compound & symmetry & case & experiment & method & remark & result \\
\hline
Ca1 Cl1 F1 & P4/nmm & -0.75% (001) biaxial strain & - & optB88-vdW & - & elastic strain energy 0.531 meV/atom; average in-plane normal stress (+ tensile, − compressive) -0.638 GPa \\
tetragonal ZrO$_{2}$ & - & uniaxially strained by +1% along [110] & unstrained ZrO2 (tetragonal, P42/nmc): band gap 5.8 eV & PBE0 & - & computed E$_{gap}$ 6.40 eV \\
wurtzite SiC & - & initial structure: wurtzite & SiC (cubic, F-43m): smallest direct gap 6.0 eV (300 K) & HSE06 & - & computed minimum direct energy gap 5.048 eV \\
As7 Ni12 Y2 & P$\bar{6}$ & +2% (0001) biaxial strain & - & PBEsol & - & N(E) within ~0.4 eV of E$_{F}$ 0.635 states/eV per atom \\
H3 Li1 Pb1 & Pm$\bar{3}$m & - & - & PBE & - & E$_{form}$ 0.18 eV/atom \\
Al1 As1 N2 & P3m1 & - & - & optB88-vdW & - & E$_{form}$ -0.39 eV/atom \\
Ge2 Si1 & P3m1 & - & - & SevenNet-l3i5 (machine-learned potential) & - & average volume per atom 22.5 Å³ per atom \\
Mo1 Ti1 & Cmmm & uniaxial ε_[001] = +3%, ε$_{⊥}$ = 0 & - & LDA & - & computed E$_{gap}$ 0.00 eV \\
ordered MnSe$_{0.5}$Te$_{0.5}$ & P$\bar{6}$m2 & - & - & MACE-MPA-0 (machine-learned potential) & - & average volume per atom 21.8 Å³ per atom \\
Bi1 Cs1 O3 & Pm$\bar{3}$m & - & - & SCAN & doubtful & N(E) within ~0.2 eV of E$_{F}$ 0.502 states/eV per atom \\
Sc2 Se3 & R$\bar{3}$m & - & - & PET-OMat-S+D3(BJ) (machine-learned potential) & - & bulk elastic modulus 38 GPa \\
Bi1 Fe2 O6 Ru1 & R3 & - & - & r2SCAN & - & net magnetic moment μ 0.10 μ_B/atom \\
Al1 Ge2 Sb1 Se5 & P3m1 & - & - & rev-vdW-DF2 & - & average volume per atom 23.4 Å³ per atom \\
hcp Pd & P6$_{3}$/mmc & +2% biaxial strain parallel to (10$\bar{1}$0), zero out-of-plane strain & - & PET-OMAD-S (machine-learned potential) & - & lowest ω$_{opt}$(Γ) (< 0 if imaginary) 60.74 cm⁻¹ \\
Al1 As1 B1 Sb1 & P3m1 & - & - & PBEsol & - & lowest ω$_{opt}$(Γ) (< 0 if imaginary) 50.90 cm⁻¹ \\
B4 Ta1 W1 & P$\bar{6}$m2 & - & - & PBE & - & E$_{form}$ -0.50 eV/atom \\
NiGa4Al & I4/mcm & - & - & PBE & - & maximum local spin moment 0.000 Bohr magnetons \\
Bi1 F2 N2 V1 & Cmmm & shear strain of +4.5% between the [001] and [100] directions & - & MACE-MPA-0 (machine-learned potential) & - & elastic strain energy 6.014 meV/atom; shear component of the stress tensor 2.962 GPa \\
IrCoNiAl3 & P4mm & - & - & PBEsol & - & N(E) within ~0.2 eV of E$_{F}$ 0.408 states/eV per atom; electron spin polarization in an energy window around E$_{F}$ 19.21 %; maximum local spin moment 0.460 Bohr magnetons; orientationally averaged unscreened plasma frequency 4.654 eV; intraband plasma energy for polarisation parallel to the basal plane 4.866 eV; orientationally averaged ρλ figure of merit 12.70 10⁻¹⁶ Ω m² \\
Al4 Co1 Pt1 Ru2 & P4/mmm & - & - & PBEsol & - & N(E) within ~0.2 eV of E$_{F}$ 0.423 states/eV per atom \\
Ir2 Ta1 W1 & P4/mmm & - & - & optB88-vdW & - & E$_{form}$ -0.45 eV/atom \\
Pd3 Pt1 Si4 & R3 & - & - & AM05 & - & N(E) within ~0.2 eV of E$_{F}$ 0.348 states/eV per atom \\
Te2 W1 & - & two-dimensional crystal, -0.75% in-plane biaxial strain & - & r2SCAN & - & WF 4.58 eV \\
rock-salt RbCl & Fm$\bar{3}$m & +3% biaxial strain parallel to (001), zero out-of-plane strain & RbCl (Fm-3m): highest zone-centre phonon 118 cm⁻¹ (film, far-infrared transmission) & PBEsol & without LO-TO splitting & top zone-centre optical mode 117 cm⁻¹ \\